First-principles data

1. tetragonal ordered Sc$_{0.25}$Ga$_{0.25}$Al$_{0.5}$N (P$\bar{4}$2m, No. 111), at 5 GPa: DFT (PBE) average volume per atom 11.7 Å3/atom
2. orthorhombic SnPb$_2$SSe$_2$ (Immm, No. 71), +0.75% [100] uniaxial strain: DFT (PBEsol) average volume per atom 26.9 Å3/atom
3. NiBi2SiO6 (R3): PBEsol+U (remark: doubtful: this method may have relaxed the cell to another structure than the given one) average volume per atom 11.0 Å3/atom
4. cubic barium metastannate (Pm$\bar{3}$m, No. 221), +1% [001] uniaxial strain: CHGNet 0.3.0+D3(BJ) (machine-learned potential) average volume per atom 14.5 Å3/atom; vs measured: unstrained BaSnO3 (Pm-3m): volume = 13.87 Å³/atom (diffraction)
5. monoclinic GeHf$_5$N$_8$ (Pm, No. 6): DFT (PBE) average volume per atom 15.5 Å3/atom
6. trigonal Zn$_3$S$_2$Se (P3m1, No. 156): Stillinger-Weber (force field) average volume per atom 20.9 Å3/atom
7. CdCu2 (I4/mmm): PET-OMat-S (machine-learned potential) average volume per atom 14.8 Å3/atom
8. orthorhombic InZn$_8$Y$_2$Li (Pmmm, No. 47): DFT (PBE) average volume per atom 18.6 Å3/atom
9. B2 MgY (Pm-3m): DFT (PBEsol) average volume per atom 26.5 Å3/atom; vs measured: volume = 27.65 Å³/atom (diffraction)
10. trigonal GaIn$_2$Se$_3$ (P$\bar{3}$m1, No. 164): PET-OMAD-S (machine-learned potential) average volume per atom 23.3 Å3/atom
11. hexagonal Sn$_6$Mn$_6$Mg (P6/mmm, No. 191), antiferromagnetic order between adjacent (10$\bar{1}$1) planes: DFT (PBEsol) average volume per atom 17.2 Å3/atom
12. Tb3FeGaS7 (P63): DFT (PBE) average volume per atom 20.6 Å3/atom; vs measured: volume = 20.47 Å³/atom (173 K, diffraction)
13. monoclinic AlSc$_5$N$_6$ (C2/m, No. 12): DFT (PBE) average volume per atom 11.1 Å3/atom
14. MnFeCo2 (P2/m), +3% uniaxial strain along [100]: DFT (PBE) average volume per atom 11.7 Å3/atom
15. defect chalcopyrite HgGa2Se4 (I-4): PET-OMAD-S (machine-learned potential) average volume per atom 25.3 Å3/atom
16. orthorhombic Ni$_2$Al$_2$WTi (Imm2, No. 44): EAM (force field) average volume per atom 14.6 Å3/atom
17. tetragonal Mo$_6$TaTi (P4/mmm, No. 123): SevenNet-l3i5 (machine-learned potential) average volume per atom 16.1 Å3/atom
18. hexagonal ordered Sn$_{0.5}$Ge$_{0.5}$ (P6$_3$mc, No. 186), at 1 GPa: DFT (r2SCAN) average volume per atom 28.2 Å3/atom
19. TaNb2PO10 (Pm): MACE-MPA-0 (machine-learned potential) average volume per atom 13.7 Å3/atom
20. Sc2O3 (R-3c): rigid-ion Morse (force field) average volume per atom 11.7 Å3/atom; vs measured: Sc2O3 (Ia-3): volume = 11.89 Å³/atom (296 K, diffraction)
21. rhombohedral ZnAu$_4$ (R$\bar{3}$m, No. 166), under biaxial strain of +1.2% in the (0001) plane: DFT (PBE) average volume per atom 17.5 Å3/atom
22. orthorhombic B$_4$NPAs$_2$ (Pmm2, No. 25), at 3 GPa: DFT-LDA average volume per atom 13.2 Å3/atom
23. monoclinic ordered H$_2$Mg$_{0.5}$Zn$_{0.5}$O$_2$ (C2/m, No. 12): PET-OMat-S+D3(BJ) (machine-learned potential) average volume per atom 8.1 Å3/atom
24. monoclinic ordered In$_{0.75}$Ga$_{0.25}$Te$_{0.5}$Se$_{0.5}$ (C2, No. 5), -1.6% [001] uniaxial strain: DFT (r2SCAN) average volume per atom 30.5 Å3/atom
25. tetragonal VTiHfN$_3$ (I4mm, No. 107), under biaxial strain of -1.2% in the (001) plane: DFT (PBEsol) average volume per atom 9.7 Å3/atom
26. tetragonal HgSnS$_2$ (P4mm, No. 99): rev-vdW-DF2 average volume per atom 24.7 Å3/atom
27. orthorhombic In$_2$NP (Pmc2$_1$, No. 26): DFT (r2SCAN) average volume per atom 20.2 Å3/atom
28. trigonal SnSi$_5$ (P3m1, No. 156), under biaxial strain of -2.4% in the (0001) plane: DFT (r2SCAN) average volume per atom 21.5 Å3/atom
29. trigonal B$_2$NSb (P3m1, No. 156): DFT-LDA average volume per atom 11.4 Å3/atom
30. rhombohedral SnSi$_6$C$_7$ (R3m, No. 160), under biaxial strain of -1% in the (0001) plane: PET-OMat-S (machine-learned potential) average volume per atom 11.1 Å3/atom
31. hexagonal VMo$_2$SnS$_8$ (P$\bar{6}$m2, No. 187): PBE+D3(BJ) average volume per atom 18.2 Å3/atom
32. InGaSb2 (P3m1): MACE-MPA-0+D3(BJ) (machine-learned potential) average volume per atom 31.7 Å3/atom